Task: estimate the DFT-PBEsol result for Sb-site Bi (Bi_Sb) in tetragonal CuMnSb (space group I-4m2) (substituted fraction x = 1/8).
Answer: energy of substitution 0.62 eV

Task: estimate the DFT-PBE result for tetragonal Mn2Fe2Ni3Pt9 (space group I4/mmm).
Answer: V/N 14.2 Å^3/atom

Q: What does DFT-PBEsol give for rock-salt BaTe(110) surface (space group Fm-3m) (7.5 Å slab)?
A: The ionization potential (IP) is 3.64 eV.
Measurements on BaTe (cubic, Fm-3m) find an ionisation energy of 4.8 eV (298 K, photoelectric threshold).

Task: estimate the DFT-PBE result for Ga-site Sn (Sn_Ga) in orthorhombic AlGa2As3 (space group Imm2) (substituted fraction x = 1/10).
Answer: lattice parameter a 4.101 Å, lattice parameter b 12.27 Å, unit-cell parameter c 5.785 Å, average distance from the impurity site to the 4 nearest atoms 2.676 Å and volume change per atom 2.688 %

Task: estimate the DFT-PBE result for the (010) surface of ZrTiSi4 (space group Amm2) (3.6 Å film).
Answer: DOS near E_F (about ±0.2 eV) 0.981 states/eV per atom

Q: What does PBE+D3(BJ) give for monoclinic HfTiAs2Br2 (space group Pm) (remark: without LO-TO splitting)?
A: The highest Γ-point phonon frequency is 292 cm-1.

Q: What does rSCAN give for CuAu-ordered AlGaN2 (remark: doubtful: it includes the strain energy of another functional's geometry)?
A: The energy of mixing ΔE_mix (reference states: GaN and AlN, both in space group F-43m) is 0.561 meV atom⁻¹.

Q: What does PBE+D3 give for B1 RbBr (remark: doubtful: it includes the strain energy of another functional's geometry)?
A: The formation energy is -2.35 eV/atom.
In the lab, it shows a formation enthalpy of -394.59 kJ/mol, or -2.0448 eV/atom (298 K).

Q: What does DFT-PBE give for the (100) surface of BaAl4 (space group I4/mmm) (6.9 Å film)?
A: The surface energy per unit area is 0.81 J/m².

Task: estimate the DFT-PBE result for rock-salt ScP(001) surface (13.3 Å slab).
Answer: workfunction 4.40 eV

Task: estimate the SevenNet-l3i5 (machine-learned potential) result for neutral antisite Al on the P sublattice (Al_P) (next to 1 Al and 3 Ga) in rhombohedral GaAlP2 (space group R3m) (28-atom simulation cell, with respect to the elemental phases).
Answer: defect formation energy 2.30 eV

Task: estimate the DFT-PBEsol result for a neutral In-on-Sn antisite in Ag6InSn (space group P4/mmm) (32-atom cell, from the pure elements).
Answer: defect formation energy -0.18 eV

Task: estimate the DFT-PBE result for Ga-site Al (Al_Ga) (site 5 of 6) in triclinic Ga3As2Bi (space group P1) (substituted fraction x = 1/12) (remark: doubtful).
Answer: energy of substitution -0.06 eV

Q: What does PBE+D3(BJ) give for Ge substituting for Al in LaAlO3 (space group Imma) (1 in 8)?
A: The theoretical maximum gap around the Fermi energy is 3.735 eV and the theoretical occupied-unoccupied gap is 0.000 eV.
In the lab, undoped LaAlO3 (amorphous) shows a band gap of 5.6 eV.

Task: estimate the MACE-MPA-0 (machine-learned potential) result for the neutral O self-interstitial (O_i) in monoclinic Ge3SiO8 (space group C2) (24-atom simulation cell, with respect to the elemental phases).
Answer: defect formation energy 1.58 eV

Task: estimate the DFT-PBEsol result for rhombohedral BaSrF2I2(11-20) surface (space group R-3m) (8.5 Å slab).
Answer: E_vac − E_CBM 2.39 eV

Task: estimate the DFT-PBE result for a neutral F interstitial in Ca2Ti2MnO8 (space group C2/m) (26-atom cell).
Answer: total spin magnetic moment of the cell 5 μ_B and highest spin magnetic moment among all atomic sites 2.590 μ_B

Q: What does DFT-PBE give for a neutral vacancy on the W sublattice (V_W) in orthorhombic W2MoSi6 (space group Fmmm) (27 atoms per supercell)?
A: The DOS near E_F (about ±0.4 eV) is 0.165 states/eV per atom.

Task: estimate the r2SCAN+D3(BJ) result for a 2D sheet of rhombohedral Sb2Se3 (N = 3 layers).
Answer: cleavage energy E_cl 0.33 J/m²

Task: estimate the DFT-PBE result for Cl-site S (S_Cl) in hexagonal LaCl3 (substituted fraction x = 1/18).
Answer: lattice parameter a 7.620 Å, unit-cell parameter c 4.374 Å, average distance from the impurity site to the 11 nearest atoms 3.297 Å and volume change per atom 0.629 %

Q: What does DFT-r2SCAN give for a neutral vacancy on the In sublattice (V_In) in α′-Ag3In (32 atoms per supercell) (remark: doubtful)?
A: The DOS near E_F (about ±0.4 eV) is 0.281 states/eV per atom.

Q: What does DFT-PBEsol give for the (100) surface of CoNiB2 (space group P21/m) (11.1 Å film)?
A: The DOS near E_F (about ±0.2 eV) is 0.593 states/eV per atom.

Q: What does DFT-PBE give for rutile-type CaBr2(001) surface (space group P42/mnm) (6.6 Å slab)?
A: The surface energy per unit area is 0.33 J/m².

Q: What does DFT-PBEsol give for LiNbO3-type LiTaO3(11-20) surface (10.3 Å slab)?
A: The surface energy per unit area is 1.32 J/m².

Q: What does DFT (LDA) give for cubic Si4GeC3 (space group P-43m)?
A: The energy of mixing ΔE_mix (reference states: SiC and SiGe, both in space group F-43m) is 397.1 meV atom⁻¹.

Task: estimate the DFT-PBEsol result for trigonal MgHgSeTe(11-20) surface (space group P3m1) (8.9 Å slab).
Answer: surface energy per unit area 0.22 J/m²

Task: estimate the PBE+D3(BJ) result for bcc Li.
Answer: incompressibility 16 GPa
When Li (Im-3m) is measured, the bulk modulus is 11.5 GPa (compressibility).

Task: estimate the optB88-vdW result for β′-CuZn(110) surface (8.2 Å slab).
Answer: workfunction 4.43 eV

Q: What does DFT-PBEsol give for hcp Tc (space group P63/mmc)?
A: The V/N is 14.0 Å^3/atom.
Experimentally, it has a volume of 14.30 Å³/atom (diffraction).

Q: What does DFT-r2SCAN give for bcc W?
A: The lattice parameter a is 3.173 Å, the mean NN distance is 2.748 Å and the mean separation ⟨d⟩ between tungsten and its 8 closest neighbors is 2.748 Å.
Measurements on it find a = 3.165 Å (bcc, 298 K).

Task: estimate the PW91 result for the (11-20) surface of GeSi5 (space group P3m1) (5.9 Å film, hydrogen-capped).
Answer: E_vac − E_CBM 3.35 eV

Task: estimate the DFT-PBE result for trigonal NiAgCu2(10-10) surface (space group P-3m1) (4.6 Å slab).
Answer: workfunction 4.78 eV